Computed values

Compound; Space group; System; Theory; Remark; Result; expt.
YFe5; P6/mmm; -3% biaxial strain in the (0001) plane; PW91; -; magnetization M 1.40 Bohr magnetons per atom; -
InGa3Al2N6; Cm, no. 8; +3% biaxial strain parallel to (010), zero out-of-plane strain; GGA-PBEsol; doubtful; mh* (harmonic average over directions) 0.528 m₀; -
SnCdTe2; R-3m, no. 166; -; GGA-PBE; -; E_f -0.35 eV/atom; -
Pd2Ge; P63/mmc, no. 194; pressurized to 4.5 GPa; SevenNet-0 (machine-learned potential); -; volume 14.9 Å³ per atom; -
GaTaS2Se2; Pm, no. 6; -; LDA; doubtful: it includes the strain energy of another functional's geometry; E_f -0.69 eV/atom; -
La3FeAl2O9; P4/mmm, no. 123; -; PET-OMat-S (machine-learned potential); -; volume 11.2 Å³ per atom; -
InBi (indium monobismuthide); Pmmn, no. 59; under biaxial strain of -1% in the (001) plane; RPBE+D3; -; density of states at the Fermi energy 0.426 states/eV per atom; -
ZrFe6Ge6; P6/mmm; -; GGA-PBE; -; maximum spin magnetic moment on a single atom 2.040 μ_B; ordered moment = 1.96 μB (for Fe, 2 K, powder neutron diffraction)
MnI2 (manganous iodide); -; two-dimensional crystal, with the lattice vectors of MgI2; GGA-PBE; -; wavenumber of the lowest-lying optical phonon at the Brillouin zone centre (negative if imaginary) 58.60 cm^-1; -
PtNi3Al4; P4/mmm; +1.6% biaxial strain in the (001) plane; r²SCAN; doubtful: it includes the strain energy of another functional's geometry; strain energy 4.100 meV per atom; -
Na3TaNb2O9; P-3m1, no. 164; pressurized to 15 GPa; GGA-PBE; -; volume 11.7 Å³ per atom; -
PtLi3Sn4; P2/m, no. 10; with the lattice vectors of PtCu3Sn4; LDA; -; average DOS within approximately ±0.2 eV of the Fermi level 0.351 states/eV per atom; -
HgGeSe2; Pmn21, no. 31; under biaxial strain of +2.4% in the (001) plane; PW91; -; calculated lowest direct band-gap energy E_dir 0.513 eV; -
AlB5As6; P-6m2; -; PBE+D3(BJ); -; "calculated density 3.858 g/cm³; average nearest-neighbor distance ⟨dNN⟩ 2.031 angstrom; lattice parameter a 3.518 angstrom; c-axis lattice parameter 21.31 angstrom; average distance from the As site to its 3 nearest neighbors 2.031 angstrom"; -
BaHfS3 (barium hafnium sulfide); P4mm, no. 99; -; GGA-PBEsol; -; volume 24.1 Å³ per atom; -
B2 FeCo; Pm-3m, no. 221; -; SCAN; -; magnetization M 2.37 Bohr magnetons per atom; saturation moment per atom = 2.35 μB (CuZn type, 0 K, ordered state)